DFT results

CuAu-ordered Ga2PAs (space group P-4m2) was studied in PBEsol, where its V/N equals 21.3 Å³/atom.
Al2PAs (space group R3m) was studied in WC, where its Debye temperature derived from elastic moduli equals 442.5 K.
Within optB88-vdW, a sheet of BiSbSTe2 is found to have a calculated direct band gap of 1.217 eV.
wurtzite AlAs was studied in PET-OMat-S (machine-learned potential), where its formation energy equals -0.48 eV atom⁻¹. Experiment gives AlAs (F-43m) a formation enthalpy of -120 kJ/mol.
An atomically thin sheet of InTe (bilayer, parallel stacking, Te over Te) was studied in HSE06, where its calculated VBM–CBM gap equals 1.86 eV.
Within LDA+SOC, an atomically thin sheet of InS (double layer, interlayer rotation 180°, S–S eclipsed across the interface) is found to have a calculated VBM–CBM gap of 1.37 eV.
Within PBEsol, tetragonal Eu4SeSTe2 (space group P4/mmm, no. 123) (1/1 SL) is found to have a density of 6.993 g/cm^3, an average nearest-neighbour interatomic distance of 3.031 Å, a unit cell dimension a of 4.339 Å, a lattice parameter c of 12.29 Å, a Se–neighbour distance averaged over the 6 closest atoms of 3.103 Å and a S–neighbour distance averaged over the 6 closest atoms of 3.036 Å.
Within rev-vdW-DF2, an atomically thin sheet of SnSTe (2L, parallel, top-layer Te over bottom-layer Sn) (remark: doubtful) is found to have a workfunction of 5.79 eV.
Within PBEsol, Ruddlesden–Popper Li2SrNb2O7 (space group I4/mmm, no. 139) is found to have an electron band mass of 0.40 m0.
Within mBJ, tetragonal Cu2TlInS4 (space group I-4, no. 82) is found to have a calculated VBM–CBM gap of 0.00 eV.
Within PBEsol, hexagonal CsCdBr3 (space group P63/mmc, no. 194) is found to have a V/N of 33.7 Å³/atom. Experiment gives CsCdBr3 (P63mc) a volume of 34.87 Å³/atom (293 K, diffraction).
Within PBE0@PBE, an atomically thin sheet of Sb2Se3 (2L, θ = 0°, Se aligned over a deeper Se atom) (remark: doubtful: the step to a band edge, which was taken from another method's bands, may not hold here) is found to have an electron affinity (EA) of 4.56 eV.